Calculated properties

compound	space group	case	functional	calculated band gap E_g [eV]	measured
Ba2ZnTeO6	Fm-3m, No. 225	(001) plane strained biaxially by +1%	PBE	0.00	unstrained Ba2ZnTeO6 (12-layer polytype, R-3m): band gap = 3.52 eV (powder, UV-visible absorption)
ordered Ba0.5Sr0.5ZrO3	Fm-3m, No. 225	-	HSEsol	4.73	-